Computed values

barium tellurite (BaTeO3) (P21/m, No. 11)
functional: r²SCAN
calculated smallest same-k valence-to-conduction gap with SOC: 3.20 eV
measured: smallest direct gap = 3.8 eV (powder, diffuse reflectance)

SrBiO3 (C2/m)
functional: r²SCAN
calculated smallest same-k valence-to-conduction gap with SOC: 1.32 eV

PaOSeCl (R3m, No. 160)
functional: r2SCAN+rVV10
calculated smallest same-k valence-to-conduction gap with SOC: 1.34 eV

stannite Cu2ZnSiTe4 (I-42m)
functional: r2SCAN+rVV10
calculated smallest same-k valence-to-conduction gap with SOC: 0.43 eV
measured: band gap = 1.47 eV (tetragonal)

triclinic La2W2O9
functional: r²SCAN
calculated smallest same-k valence-to-conduction gap with SOC: 3.45 eV

Bi6TeO12 (R-3)
functional: r2SCAN+rVV10
calculated smallest same-k valence-to-conduction gap with SOC: 2.84 eV

Ge5TeSe4 (C2/m, No. 12)
functional: r²SCAN
calculated smallest same-k valence-to-conduction gap with SOC: 0.12 eV

CuAuBr2Cl2 (C2/c, No. 15)
functional: r2SCAN+rVV10
calculated smallest same-k valence-to-conduction gap with SOC: 0.38 eV

gold(II) sulfate (AuSO4) (P-1, No. 2)
functional: r2SCAN+rVV10
calculated smallest same-k valence-to-conduction gap with SOC: 0.42 eV

TlThTe2Br (P21/m)
functional: r2SCAN+rVV10
calculated smallest same-k valence-to-conduction gap with SOC: 1.77 eV

Lu2WO6 (P2/c, No. 13)
functional: r²SCAN
calculated smallest same-k valence-to-conduction gap with SOC: 3.38 eV

ZnWO4 (P2/c)
functional: r²SCAN
calculated smallest same-k valence-to-conduction gap with SOC: 3.33 eV